{"formula": "Cu2ScGaSe4", "sg": "I-42m, no. 121", "xc": "HSE06", "volume [Å³/atom]": 23}
{"formula": "Ag2ZnSnS2Te2", "sg": "Fmm2, no. 42", "xc": "PET-OMAD-S (machine-learned potential)", "volume [Å³/atom]": 26}
{"formula": "BeZn2O3", "sg": "Cmc21, no. 36", "xc": "PBEsol", "volume [Å³/atom]": 10}
{"formula": "ZnInAlSe4", "sg": "I-4, no. 82", "xc": "MS1", "volume [Å³/atom]": 26}
{"formula": "Na2MgZnAs2", "sg": "P-4m2, no. 115", "xc": "HSE12s", "volume [Å³/atom]": 22}
{"formula": "MgRh5", "sg": "R32, no. 155", "case": "at 12 GPa", "xc": "HISS", "volume [Å³/atom]": 13}
{"formula": "Ba2MgS2Br2", "sg": "I4/mmm, no. 139", "case": "-1% biaxial strain in the (100) plane", "xc": "PET-OMat-S (machine-learned potential)", "volume [Å³/atom]": 30}
{"formula": "rutile SnO2", "sg": "P42/mnm", "case": "-1.2% biaxial strain in the (100) plane", "xc": "r2SCAN", "volume [Å³/atom]": 12, "experiment": "unstrained SnO2 (P42/mnm): volume 11.91 Å³/atom (diffraction)"}